Calculated properties

Crystal  System  Theory  Volume [Å³/atom]  experiment
t-platinum dibismuthide  -3% biaxial strain in the (0001) plane  DFT (LDA)  24.6  unstrained PtBi2 (Pa-3): volume = 25.09 Å³/atom (diffraction)